Simulation summary

MgPt3O6 (#65); GGA-PBEsol; formation enthalpy -1.05 eV/atom
VW (Cmmm); PET-OMat-S (machine-learned potential); formation enthalpy -0.07 eV/atom
Mn3AgZn4 (#65); SevenNet-l3i5 (machine-learned potential); formation enthalpy 0.05 eV/atom
EuGaAl3 (I-4m2); GGA-PBEsol; formation enthalpy -0.33 eV/atom
In2AlP2Sb (#156); PBE+D3(BJ); formation enthalpy -0.17 eV/atom
IrSn4 (#68); GGA-PBEsol; formation enthalpy -0.25 eV/atom
CoSi2 (P6/mmm); WC (remark: doubtful: it includes the strain energy of another functional's geometry); formation enthalpy 0.26 eV/atom; vs experiment: CoSi2 (Fm-3m): formation enthalpy = -98.7 kJ/mol (powder, 298 K, Knudsen effusion mass spectrometry)
Cd2SeTe (#166); r²SCAN; formation enthalpy -0.50 eV/atom
Ag2CdSiSe4 (#39); GGA-PBE; formation enthalpy -0.35 eV/atom
Pb2Zn2SeTe3 (#160); r²SCAN (remark: doubtful: it includes the strain energy of another functional's geometry); formation enthalpy -0.44 eV/atom
Ru7Co (#47); vdW-DF-C09 (remark: doubtful: it includes the strain energy of another functional's geometry); formation enthalpy 0.14 eV/atom
ZrSnO4 (Pmn21); GGA-PBEsol; formation enthalpy -2.63 eV/atom
In2Sb2S3Te3 (#8); GGA-PBE (remark: doubtful: it includes the strain energy of another functional's geometry); formation enthalpy -0.25 eV/atom
Ge2SbGaS5 (#156); LDA (remark: doubtful: it includes the strain energy of another functional's geometry); formation enthalpy -0.42 eV/atom
Ta2MoN3 (#174); TPSS (remark: doubtful: it includes the strain energy of another functional's geometry); formation enthalpy -0.81 eV/atom
AgZrS2 (#160); PET-OMat-S (machine-learned potential); formation enthalpy -0.97 eV/atom